Compound	Symmetry	Method	Remark	Result	experimental value
tetragonal ThCdTl2	P4/mmm	r²SCAN	-	ρ 11.61 g/cm3; ΔE vs. competing phases 0 meV atom⁻¹; atomisation energy per atom 3.01 eV/atom; DOS at the Fermi level 0.47 per eV per atom	-
trigonal NaMnWCl6	P312	r²SCAN+U	-	maximum on-site magnetic moment 4.51 μ_B; saturation magnetic polarisation Js 0.00 T; energy of the lowest non-ferromagnetic order relative to the ferromagnetic state -1 meV per magnetic atom	-
PbFCl-type LaSeF	P4/nmm	HSE06	-	calculated bandgap 1.93 eV	band gap 2.2 eV
trigonal Li7Sc3Zr3S13	P3m1	r²SCAN	-	ρ 3.07 g/cm3; ΔE vs. competing phases 51 meV atom⁻¹; atomisation energy per atom 4.85 eV/atom; DOS at the Fermi level 0.20 per eV per atom	-
tetragonal Al2SnTe4	I4	HSE06	-	calculated bandgap 1.73 eV	-
monoclinic BaAl2Se2S2	C2	a fit to the RPA's screening (on r²SCAN's bands)	-	inverse screening radius 1.19 Å⁻¹	-
α-BaCu2S2	-	PBE	-	calculated smallest direct gap 0.90 eV	band gap 2.3 eV (α)
hexagonal SrMn4Bi3Te2	P-6m2	r²SCAN	-	formation energy -0.46 eV/atom	-
Lu2HfRe5Al	R-3m	r²SCAN	-	average volume per atom 17.6 Å3/atom	-
tetragonal KSn2Cl5	I4/mcm	HSE06	-	calculated smallest direct gap 3.84 eV	-
tetragonal Eu2IF3	P4/nmm	r²SCAN+rVV10	the magnetic order is undecided	magnetic moment per atom 2.33 μB per atom	-
orthorhombic Ta2WCP	Cmcm	r²SCAN	-	compression modulus 271 GPa	-
K3MnO4	I-42m	r²SCAN+U	the crystal is unstable	ΔE for O2 release 3.86 eV per molecule	-
Cs2NaGaF6	P-3m1	r²SCAN	-	calculated bandgap 6.98 eV	-
orthorhombic AuV2S4	Imm2	r²SCAN	-	elastic shear modulus 30 GPa; Young's modulus (Y) 76 GPa	-
tetragonal RbCo2Sb2	I4/mmm	r²SCAN+rVV10	-	ρ 5.95 g/cm3; atomisation energy per atom 3.37 eV/atom; DOS at the Fermi level 0.397 per eV per atom	-